Calculated properties

Task: estimate the PBEsol result for MnWP2Br2 (P-6m2, no. 187).
Answer: calculated band gap Eg 0.00 eV

Q: What does mBJ give for CaK2C2O6 (R-3m, no. 166)?
A: The calculated band gap Eg is 6.71 eV.

Task: estimate the r2SCAN result for Ru6ZrSrSi4 (P6/mmm, no. 191) (at a pressure of 8 GPa).
Answer: calculated band gap Eg 0.00 eV

Task: estimate the HSE06@PBE result for rutile GeO2 (P42/mnm) (+2% biaxial strain in the (100) plane, other dimensions held).
Answer: calculated band gap Eg 2.36 eV
In the lab, unstrained GeO2 (rutile, P42/mnm) shows a band gap of 4.68 eV (10 K, optical absorption).

Task: estimate the PBEsol result for an atomically thin sheet of Sb2O3 (antimony sesquioxide).
Answer: calculated band gap Eg 3.46 eV

Q: What does PBEsol give for ordered Zr0.75Hf0.25O2 (P-4m2, no. 115) (+2.25% (001) biaxial strain)?
A: The calculated band gap Eg is 3.61 eV.

Q: What does r2SCAN give for ordered Ga0.25Al0.75N (Cm, no. 8) ((001) plane strained biaxially by +1%, remaining dimensions unchanged)?
A: The calculated band gap Eg is 3.91 eV.
In experiments on Ga0.25Al0.75N (alloy, P63mc), the band gap is 5.2 eV (film, doped, 295 K, photoluminescence).

Q: What does GW (G₀W₀@PBEsol) give for rock-salt NaCl (Fm-3m)?
A: The calculated band gap Eg is 8.05 eV.
Experiment gives it a band gap of 8.5 eV.

Task: estimate the HSE06@PBE result for NbNaS2 (P63/mmc, no. 194) (+3% (11-20) biaxial strain).
Answer: calculated band gap Eg 0.88 eV

Task: estimate the vdW-DF-C09 result for an atomically thin sheet of MoWVS6.
Answer: calculated band gap Eg 0.00 eV

Task: estimate the SCAN result for Pd3Fe2Mn (P4/mmm, no. 123) (under +4.5% shear between [001] and [100]).
Answer: calculated band gap Eg 0.00 eV

Task: estimate the PBEsol0 result for Cu10HfSr (P6/mmm, no. 191) (+1.5% (10-10) biaxial strain).
Answer: calculated band gap Eg 0.00 eV

Task: estimate the GFN1-xTB (tight binding) result for ordered WS1.25Se0.75 (P3m1, no. 156).
Answer: calculated band gap Eg 1.19 eV

Task: estimate the HSE06 result for CsMnI3 (cesium manganese triiodide) (P63/mmc, no. 194) (+1% (0001) biaxial strain) (remark: doubtful: the k-points may have missed a band edge, or a crossing of bands).
Answer: calculated band gap Eg 3.96 eV

Task: estimate the PBE result for In2Ca (P63/mmc, no. 194) (+1.5% (10-10) biaxial strain).
Answer: calculated band gap Eg 0.00 eV

Q: What does PBE+D3(BJ) give for HfSn3S8 (P2/m) (+1% biaxial strain in the (001) plane, other dimensions held) (remark: doubtful: the gap is so narrow that the bands may be crossed or inverted)?
A: The calculated band gap Eg is 0.09 eV.

Q: What does GW (G₀W₀@PBE) give for In2GaBN4 (Pm, no. 6)?
A: The calculated band gap Eg is 1.00 eV.

Task: estimate the optB88-vdW result for MoVAl (I4mm).
Answer: calculated band gap Eg 0.00 eV

Task: estimate the PBE result for a sheet of BP.
Answer: calculated band gap Eg 0.92 eV

Task: estimate the HSE06 result for ordered GaP0.5As0.5 (R3m, no. 160) (R3m configuration, 38% heteroatomic pairs).
Answer: calculated band gap Eg 1.65 eV
In experiments on GaP0.5As0.5 (alloy, F-43m), the band gap is 2.0 eV (300 K).

Q: What does PBE0@PBE give for AlGaO3 (R3c, no. 161) (-0.75% (10-10) biaxial strain)?
A: The calculated band gap Eg is 6.53 eV.
Measurements on AlGaO3 (alloy, R-3c) find a band gap of 6.45 eV (film, XPS energy-loss onset).

Q: What does HSE06@PBE give for MgCd2ZnO4 (P3m1)?
A: The calculated band gap Eg is 1.82 eV.

Task: estimate the PBEsol result for CdRbSb (P4/nmm, no. 129) (using the KCdSb cell parameters).
Answer: calculated band gap Eg 0.00 eV

Task: estimate the PBE+D3(BJ) result for AlB2N2P (P-6m2, no. 187).
Answer: calculated band gap Eg 0.18 eV